{"formula": "SnO", "sg": "Pmn21, no. 31", "case": "(001) biaxial strain, ε = -2%", "xc": "r2SCAN+rVV10", "calculated E_g [eV]": 1.56, "observed": "unstrained SnO (P4/nmm): band gap 0.7 eV (indirect, approximate)"}
{"formula": "AuNa4HCl2", "sg": "P2/m, no. 10", "xc": "r2SCAN+D3(BJ)-ATM", "hole conductivity effective mass (directional harmonic mean) [m₀]": 0.494}
{"formula": "VW3Se7Te", "sg": "P3m1", "xc": "r2SCAN+D3(BJ)", "V/N [Å³/atom]": 21.0}
{"formula": "ordered Cd0.2Hg0.4Zn0.4Se", "sg": "I-4m2, no. 119", "xc": "PBEsol", "V/N [Å³/atom]": 26.1}
{"formula": "Mg2Hg3Zn3Se8", "sg": "P3m1", "case": "on the lattice of Mg2Hg3Zn3S8", "xc": "HSE06", "calculated E_g (direct) [eV]": 1.083}
{"formula": "Al3In2AuSc3", "sg": "P-62m, no. 189", "xc": "PET-OMAD-S (machine-learned potential)", "bulk modulus [GPa]": 86}
{"formula": "AuRb5I4", "sg": "I4/mmm, no. 139", "case": "(001) biaxial strain, ε = +1.5%", "xc": "r2SCAN", "lowest zone-center optical phonon frequency (negative if imaginary) [cm⁻¹]": 13.79, "orientationally averaged electronic relative permittivity ε_r,∞": 2.752, "mean long-wavelength refractive index": 1.659, "n_e − n_o": 0.000}
{"formula": "AgNa2RbS2", "sg": "Pnnm, no. 58", "xc": "r2SCAN", "orientationally averaged electronic relative permittivity ε_r,∞": 3.513, "mean long-wavelength refractive index": 1.874}
{"formula": "Al8CuTiW2", "sg": "P312, no. 149", "xc": "PBEsol", "second-order elastic constant C33 [GPa]": 237.1, "second-order elastic constant C44 [GPa]": 76.64, "Poisson's ratio ν_H in the Hill approximation": 0.306, "polycrystalline P-wave velocity [km/s]": 5.835, "speed of sound (shear waves, polycrystal) [km/s]": 3.082, "Debye temperature (elastic) [K]": 415.9}
{"formula": "ordered In0.5Ga0.5S0.5Te0.5", "sg": "P-3m1, no. 164", "case": "(0001) biaxial strain, ε = -0.5%", "xc": "PET-MAD-S 1.6+D3(BJ) (machine-learned potential)", "remark": "without LO-TO splitting", "maximum zone-center phonon frequency (no LO-TO splitting) [cm⁻¹]": 294}
{"formula": "InHgNO", "sg": "Pmc21, no. 26", "xc": "r2SCAN+rVV10", "remark": "doubtful: it includes the strain energy of another functional's geometry", "E_f [eV/atom]": -0.25}
{"formula": "Mg2SiO4", "sg": "P-3m1, no. 164", "xc": "r2SCAN+D3(BJ)", "lowest zone-center optical phonon frequency (negative if imaginary) [cm⁻¹]": 153.2, "orientationally averaged electronic relative permittivity ε_r,∞": 2.713, "mean long-wavelength refractive index": 1.647, "n_e − n_o": 0.025, "observed": "Mg2SiO4 (forsterite, Pnma): size of the birefringence 0.035 (at 589 nm, gamma minus alpha); Mg2SiO4 (olivine): refractive index 1.651 (at 589 nm, mean index)"}
{"formula": "Cd2Hg4STe5", "sg": "P3m1", "xc": "SOGGA", "calculated E_g [eV]": 0.00}
{"formula": "GeSbTe3", "sg": "P21/m, no. 11", "case": "P = 2 GPa", "xc": "rVV10", "lowest zone-center optical phonon frequency (negative if imaginary) [cm⁻¹]": 38.72}
{"formula": "CdK2SiTe4", "sg": "I-42m, no. 121", "xc": "r2SCAN+D4", "remark": "doubtful: it includes the strain energy of another functional's geometry", "E_f [eV/atom]": -0.74}
{"formula": "AgRh3", "sg": "Cmmm, no. 65", "xc": "N12", "V/N [Å³/atom]": 14.4}
{"formula": "Al3N2P", "sg": "P3m1, no. 156", "xc": "r2SCAN", "unit cell dimension a [Å]": 3.336, "cell length c [Å]": 16.51, "ρ [g/cc]": 2.920, "mean NN distance [Å]": 1.964, "shortest N–X distance (X in the first shell) [Å]": 1.887, "longest N bond length in the first coordination shell [Å]": 1.993}
{"formula": "wurtzite GaP", "sg": "P63mc", "case": "+1.6% uniaxial strain along [11-20], other dimensions held", "xc": "r2SCAN", "mean NN distance [Å]": 2.365, "shortest P–X distance (X in the first shell) [Å]": 2.365, "longest P bond length in the first coordination shell [Å]": 2.375}
{"formula": "Ti2Sn", "sg": "P63/mmc", "case": "-3% biaxial strain in the (0001) plane", "xc": "r2SCAN", "V/N [Å³/atom]": 17.3, "observed": "unstrained Ti2Sn (P63/mmc): volume 17.81 Å³/atom (diffraction)"}
{"formula": "TaBiBa2O6", "sg": "R-3, no. 148", "case": "P = 15 GPa", "xc": "DSH", "calculated E_g [eV]": 3.93, "observed": "TaBiBa2O6 (R-3): band gap 3.2 eV (film, 40 nm, optical absorption)"}
{"formula": "CaLi2Na2P2", "sg": "R-3m, no. 166", "xc": "r2SCAN", "electron effective mass m* [m₀]": 0.46}
{"formula": "ZnAgNi2", "sg": "P4/mmm, no. 123", "case": "P = 6 GPa", "xc": "PET-OMat-S (machine-learned potential)", "lowest zone-center optical phonon frequency (negative if imaginary) [cm⁻¹]": 141.9}
{"formula": "trigonal Se", "sg": "P3121", "xc": "rVV10", "lowest zone-center optical phonon frequency (negative if imaginary) [cm⁻¹]": 113.4, "directionally averaged lattice thermal conductivity κ_L at 300 K [W m-1 K-1]": 2.657, "phonon thermal conductivity perpendicular to the c-axis at 300 K [W m-1 K-1]": 1.559, "lattice thermal conductivity in the c direction at 300 K [W m-1 K-1]": 4.854, "isotropic average of the lattice thermal conductivity tensor at 300 K in the absence of isotopic disorder [W m-1 K-1]": 2.714, "observed": "thermal conductivity 2 W/(m K) (298 K), thermal conductivity 1.31 W/(m K) (gray (trigonal), in the basal plane, 298 K), thermal conductivity 4.52 W/(m K) (along c, 300 K, compiled reference value)"}
{"formula": "CaO", "sg": "P63/mmc", "xc": "PBEsol", "calculated E_g (direct) [eV]": 3.400, "observed": "CaO (NaCl structure, Fm-3m): smallest direct gap 6.88 eV (2 K, at X)"}
{"formula": "NaSrGaF6", "sg": "P312", "xc": "r2SCAN", "V/N [Å³/atom]": 14.5}
{"formula": "Hg2MgS3", "sg": "Cc, no. 9", "case": "[010] axis strained uniaxially by +2.4%", "xc": "PBEsol", "lowest zone-center optical phonon frequency (negative if imaginary) [cm⁻¹]": 23.49}
{"formula": "BeK2Rb2P2", "sg": "R-3m, no. 166", "xc": "PET-OMAD-S (machine-learned potential)", "V/N [Å³/atom]": 33.3}
{"formula": "Zn2BeCdS4", "sg": "P3m1, no. 156", "xc": "r2SCAN", "V/N [Å³/atom]": 19.6}
{"formula": "Tl3FBr2", "sg": "Immm", "xc": "LDA (VWN)", "calculated E_g (direct) [eV]": 1.861}
{"formula": "ordered BiPTe2I0.5Br1.5", "sg": "Cm, no. 8", "xc": "HSE06+D3(BJ)", "hole conductivity effective mass (directional harmonic mean) [m₀]": 1.150, "Voigt–Reuss–Hill shear modulus [GPa]": 12.85, "E_VRH [GPa]": 32.97, "highest Γ-point phonon frequency of the simulation cell [cm⁻¹]": 319.6, "ΔE_mix vs. Pm BiPTe2I2 and Pm BiPTe2Br2 [meV/atom]": 2.318, "Poisson's ratio ν_H in the Hill approximation": 0.283}
{"formula": "Rb2NaLiS2", "sg": "P-4m2", "xc": "r2SCAN", "electron effective mass m* [m₀]": 0.32}
{"formula": "ordered Sn2.5Si0.5C", "sg": "R3m, no. 160", "xc": "SG4", "electronic DOS in a window of about ±0.2 eV centered on the Fermi energy [states/eV per atom]": 0.244}